Simulation summary

[HSE06] Ba2BiNbO6 (R-3): theoretical band gap = 3.2 eV [measured: Ba2BiNbO6 (double perovskite, R-3): band gap = 2.8 eV (film, 300 K, UV-vis-NIR absorption)]
[PBEsol+DMFT] Nb2C (P-3m1), -1.2% uniaxial strain along [0001]: theoretical band gap = 0.0 eV [measured: unstrained NbC0.5 (alloy, orthorhombic): band gap = 0 eV (a metal, no gap)]
[HSE06] NaSrIrH6 (P3m1): theoretical band gap = 4.1 eV
[LDA] Ga1 Ge1 In1 Se3 (Fmm2, #42): theoretical band gap = 0.0 eV
[RS-DDH] Ag1 Cu1 Ga2 O4 (P-6m2, #187), at 3 GPa: theoretical band gap = 2.0 eV
[LDA] Ca1 F8 Sr3 (I4/mmm, #139): theoretical band gap = 6.5 eV
[mBJ] Cd2ZnS2Se (Imm2): theoretical band gap = 2.6 eV
[PBE0] beta-selenium dioxide, -1.6% biaxial strain in the (001) plane: theoretical band gap = 6.1 eV
[HSE06] Cu4 Sn1 Zr1 (F-43m, #216): theoretical band gap = 0.0 eV
[HSE06] TaTiW6 (Cmmm): theoretical band gap = 0.0 eV
[HSE06] Al2 Ga1 In2 Sb5 (R3m, #160): theoretical band gap = 0.5 eV
[HSE06+D3] Br2 H1 Y1 (P6_3/mmc, #194), -2.4% biaxial strain in the (0001) plane: theoretical band gap = 4.7 eV
[GW (G₀W₀@r2SCAN)] InAlP2 (P-4m2), +2% biaxial strain in the (001) plane: theoretical band gap = 2.4 eV [measured: In0.5Al0.5P (zincblende random alloy, F-43m): smallest direct gap = 2.6 eV (film, low-temperature optical absorption)]
[r2SCAN+SOC] La1 P1 Zn1 (Cmcm, #63): theoretical band gap = 0.0 eV
[HSE06] Ta1 Ti1 W2 (Imm2, #44): theoretical band gap = 0.0 eV
[HSE06] Cr1 Ir3 (Pm-3m, #221), +3% uniaxial strain along [111] (remark: doubtful): theoretical band gap = 0.0 eV